When B2 MgRh is calculated with r²SCAN, the interband ε2 (0.5 eV) is 33, the interband ε2 (0.75 eV) is 20, the interband ε2 (1 eV) is 11, the interband ε2 (1.25 eV) is 8.2, the interband ε2 (1.5 eV) is 8.2 and the interband ε2 (2 eV) is 9.6. We ran r²SCAN+rVV10 on Tl2OsCl4F2 [C2/m] and found that its electrons per atom (filled shells, Cl 3p) is 5.3, its band centre from the valence band top (filled shells, Cl 3p) is -3.41 eV, its electrons per atom (filled shells, F 2p) is 5.5 and its band centre from the valence band top (filled shells, F 2p) is -5.25 eV. When LaFeC [C2/m] is calculated with r²SCAN, the mean Bader charge (La) is 1.28 e, the mean Bader charge (Fe) is 0.22 e and the mean Bader charge (C) is -1.51 e. We ran r²SCAN on KCa7Si3O12F3 [P31c] and found that its volume is 12.8 Å³/atom. Experiment gives it a volume of 12.95 Å³/atom (298 K, diffraction). When Nb8PdGe2Sb4 [I-42m] is calculated with r²SCAN, the mean Bader basin volume (Nb) is 16.1 Å³, the mean Bader basin volume (Pd) is 20.2 Å³, the mean Bader basin volume (Ge) is 16.7 Å³ and the mean Bader basin volume (Sb) is 24.3 Å³. When LaRhCuP2 [I-4m2] is calculated with r²SCAN, the states at the Fermi level is 0.30 per eV per atom. We ran r²SCAN on Zn2Ti3O8 [P4332] and found that its mean electron effective mass is 1.00 m_e. We ran r²SCAN on Mg2Pd8Ga [C2/m] and found that its plasma frequency is 4.21 eV, its rms Fermi velocity is 5.96 ×10⁵ m/s, its resistivity times mean free path is 17.9 ×10⁻¹⁶ Ω m², its lowest plasma frequency is 3.26 eV, its highest plasma frequency is 4.75 eV and its resistivity times mean free path along best axis is 14.8 ×10⁻¹⁶ Ω m².